DFT results

crystal; space group; system; method; remark; volume [A^3/atom]; lab value
ScAg2In4; P4/mmm; -; DFT (r2SCAN); -; 22.0; -
VCuGa2; P4/mmm; -; DFT (PBEsol); -; 13.2; -
W3Mo3Rh2; P-4m2; -; DFT (PBEsol); -; 15.0; -
Ag2Rh5; I4/mmm; +2% strain applied along the [001] axis; DFT (PBEsol); -; 14.5; -
K2PtO2; Cmc21; -; SevenNet-0 (machine-learned potential); -; 17.7; -
Nb5Ag; Cmmm; +3% strain applied along the [100] axis; DFT (PBEsol); -; 17.6; -
Ga4SiGeS2; I-4; -; DFT (PBEsol); -; 21.6; -
MoCuAl4; I4/mmm; -; PET-MAD-S 1.6 (machine-learned potential); -; 17.5; -
Y2Si3Al3; Pmmm; -; DFT (r2SCAN); -; 18.4; -
Ta2Co3Ru3; Fmmm; -; DFT (r2SCAN); -; 13.2; -
Ag2TiCrS4; P2/m; -; mBEEF; doubtful; 20.6; -
H8N2IBr; P4mm; -; SCAN+rVV10; -; 12.0; -
Na2Mg2PAs; P4mm; -; PET-OMAD-S (machine-learned potential); -; 22.0; -
Hf3NbGa2N2; P3m1; -; HISS; -; 14.9; -
MgYNi2Bi2; P-3m1; -; DFT (r2SCAN); -; 20.2; -
ZrRuTe; F-43m; +2.4% uniaxial strain along [111]; N12; -; 20.2; -
Ni2Ge; P63/mmc; +2% biaxial strain in the (0001) plane; DFT (PBEsol); -; 11.7; -
ZrCuGe2; P4/nmm; -; r2SCAN+rVV10; -; 16.3; -
eta-AuSn4; Ccce; +0.8% uniaxial strain along [001]; MACE-MPA-0 (machine-learned potential); -; 26.3; unstrained AuSn4 (Aea2): volume = 24.84 Å³/atom (diffraction)
Ca2In2S5; P-3m1; biaxially strained by -0.8% in the (0001) plane; DFT-LDA; -; 23.6; -
TiZrTaS6; P3m1; -; BEEF-vdW; doubtful: it relaxed to a cell whose proportions differ from the given one's by over 8%; 22.2; -
WC-type vanadium mononitride; -; -; DFT (r2SCAN); -; 8.5; VN (Fm-3m): volume = 8.82 Å³/atom (293 K, diffraction)
InAlP2; P-4m2; at p = 0.5 GPa; DFT (r2SCAN); -; 22.9; -
NbWRhCu; Pmm2; -; DFT (r2SCAN); -; 14.7; -
Mo4CuPt3; Amm2; -; HSE03+SOC; -; 14.7; -
Ba4BiTaO8; Cmmm; -; BEEF-vdW; -; 18.3; -
InAgAs2; P2/m; -; BEEF-vdW; -; 24.7; -
Hf2CrMn3; R-3m; +1.5% strain applied along the [1-100] axis; MACE-MPA-0 (machine-learned potential); -; 14.6; -
Ta9Sn2Pb; C2/m; -3.6% biaxial strain in the (100) plane; SCAN+rVV10; -; 18.3; -
indium(III) arsenate; I41/amd; -; DFT (r2SCAN); -; 12.2; -
In2Ga2AlN5; R3m; -; PET-OMat-S (machine-learned potential); -; 13.2; -
Rb2AcBiS4; P2/m; at p = 2 GPa; MACE-MPA-0 (machine-learned potential); -; 29.9; -